Simulation summary

| formula | symmetry | system | functional | remark | result | experiment |
|---|---|---|---|---|---|---|
| In4O5Te | C2/m | - | MACE-MPA-0 (machine-learned potential) | - | heat of formation -1.2 eV per atom | - |
| HfV₂B₆ | P6/mmm, #191 | - | MS2 | - | heat of formation -0.7 eV per atom | - |
| anatase TiO2 | I41/amd | - | r2SCAN | without LO-TO splitting | highest optical phonon frequency at Γ 631 cm⁻¹ | highest zone-centre phonon = 639 cm⁻¹ (anatase, powder, Raman) |
| Nb₂PtS₄Se₂ | P3m1, #156 | - | rVV10 | - | elastic constant C33 46.14 GPa; elastic constant C44 14.42 GPa; νH 0.256 | - |
| BaZrN₂ | P4/nmm, #129 | at 16 gigapascals | r2SCAN | - | mean atomic volume 16 A^3/atom | - |
| cubic antiperovskite Mg₃NSb | - | at 2 gigapascals | PBEsol0 | - | calculated VBM–CBM gap 2.1 eV | Mg3NSb (Pm-3m): smallest direct gap = 1.3 eV (film, 295 K, optical absorption onset) |
| Ca₂OBrI | C2/m, #12 | - | AM05 | doubtful | electron band mass 0.93 m_0 | - |
| CsRbNaP | P6₃mc, #186 | - | LDA | - | electron band mass 0.15 m_0 | - |
| ScCd₃AlO₆ | R3m, #160 | at 12 gigapascals | PBEsol | - | mean atomic volume 12 A^3/atom | - |
| HfZrCu4 | F-43m | - | MACE-MPA-0 (machine-learned potential) | - | polycrystalline shear modulus in the Voigt-Reuss-Hill approximation 34.02 GPa; VRH-averaged elastic modulus E 93.19 GPa; elastic constant C11 164.8 GPa; elastic constant C12 96.56 GPa; elastic constant C44 33.94 GPa; νH 0.370 | - |
| HfZrO | P3m1, #156 | - | PBEsol | - | ρ(300 K) 24 μΩ-cm | - |
| Rh3Cu2In | P4/mmm | on the lattice of Rh3Zn2In | LDA | - | density of electronic states g(E) within roughly 0.2 eV on either side of the Fermi level 1.286 states/eV per atom; spin polarisation of the electronic states near the Fermi level -20.75 %; largest local spin magnetic moment μ_spin 0.603 μ_B | - |